First-principles data

ReMoO6 [P4/mmm] was studied in MACE-MPA-0 (machine-learned potential), where its volume per atom equals 14 Å3/atom. Within PET-OMat-S (machine-learned potential), TaCo7 [P4/mmm] is found to have a volume per atom of 12 Å3/atom. Within PBE, cubic perovskite STO (-2.4% (110) biaxial strain) is found to have a volume per atom of 12 Å3/atom. In experiments on unstrained SrTiO3 (Pm-3m), the volume is 11.85 Å³/atom (diffraction). Within RPBE, GaAlAs2 [P3m1] is found to have a volume per atom of 25 Å3/atom. thallium(I) chloride (TlCl) [F-43m] was studied in CHGNet 0.3.0 (machine-learned potential), where its volume per atom equals 47 Å3/atom. As measured, TlCl (Pm-3m) has a volume of 29.68 Å³/atom (diffraction). Within PBE+D3(BJ), WSSe [P-3m1] is found to have a volume per atom of 19 Å3/atom. Al2B2N3Sb [Pmm2] was studied in rev-vdW-DF2, where its volume per atom equals 13 Å3/atom. LaGaSc2O6 [R3] (-3.6% (10-10) biaxial strain) was studied in PET-OMAD-S+D3(BJ) (machine-learned potential), where its volume per atom equals 11 Å3/atom.